Computed values

According to GGA-PBEsol, a (010) slab of VMo3 (space group Cmmm, no. 65) (6.6 Å film) has a workfunction of 4.8 eV.
At the PBE+D3(BJ) level, TiGePTe2 (space group R3m, no. 160) shows a density of states within about 0.2 eV of the Fermi energy of 0.441 states/eV per atom, a Hill shear modulus of 20.25 GPa, an E_VRH of 52.33 GPa, an elastic stiffness c11 of 80.63 GPa, an elastic stiffness c12 of 30.61 GPa and an elastic stiffness c13 of 25.64 GPa.
According to PBEsol+D3(BJ), SnGeS2Se2 (space group C2/m, no. 12) has an E_f of -0.4 eV atom⁻¹.
At the GGA-PBEsol level, Fe2Ni3Zn (space group P4/mmm, no. 123) shows a density of states within about 0.4 eV of the Fermi energy of 0.702 states/eV per atom, a degree of spin polarisation around E_F of -29.81 % and a max. atomic spin moment m_s of 2.606 Bohr magnetons.
According to rev-vdW-DF2, WMoS2Te2 (space group P-6m2) has a cell length a of 3.335 angstrom and a c lattice constant of 13.30 angstrom.
According to GGA-PBEsol, a (010) slab of Nb2W3 (space group Fmmm, no. 69) (6.8 Å film) has a workfunction of 4.8 eV.
At the MACE-MPA-0 (machine-learned potential) level, the (010) surface of ZrTiN2O (space group Cc) (5.4 Å film) shows a surface formation energy of 1.3 J/m².
According to HSE06@PBE, a (100) slab of Ga3As2Sb (space group C2, no. 5) (6.2 Å film) has an E_vac − E_VBM of 5.2 eV.
According to r2SCAN+D3(BJ), ordered Sb2Se1.5Te1.5 (space group C2/m, no. 12) (remark: doubtful: it includes the strain energy of another functional's geometry) has an E_f of -0.2 eV atom⁻¹.
Measurements on SiO2 (P42/mnm) find an optical gap of 8.75 eV (single crystal, 290 K, optical absorption threshold). According to GGA-PBEsol, SiO2 (space group Pna21, no. 33) has a calculated direct band gap of 5.541 eV.
At the r2SCAN+D3(BJ) level, AlGa2As3 (space group P3m1, no. 156) shows a calculated band-gap energy of 1.2 eV.
According to r2SCAN+rVV10, a 2D sheet of TaSe2 (space group P63/mmc, no. 194) (3 layers) has a density of states within about 0.2 eV of the Fermi energy of 0.769 states/eV per atom.
At the revTPSS level, a (100) slab of ferroelectric orthorhombic HfO2 (10.4 Å film) (remark: doubtful: it includes the strain energy of another functional's geometry) shows a surface formation energy of 1.6 J/m².
At the GGA-PBEsol level, a (11-20) slab of MoP (space group P63/mmc, no. 194) (8.0 Å film) shows a mean NN distance of 2.371 angstrom, a film thickness (nucleus to nucleus) of 6.641 angstrom and a minimum interatomic distance of 2.295 angstrom.
At the HSE03 level, Cd substituting for Ga in In3GaSe3S (space group P3m1) (1 in 4) (remark: doubtful) shows a total magnetization of the cell of 0.500 Bohr magnetons and a max. atomic spin moment m_s of 0.074 Bohr magnetons.
At the rev-vdW-DF2 level, neutral antisite antimony on the tellurium sublattice in LiSbTe2 (space group P-3m1, no. 164) (36-atom cell) shows a calculated maximum gap around the Fermi energy of 0.352 eV and a calculated E_gap (HOMO-LUMO) of 0.000 eV.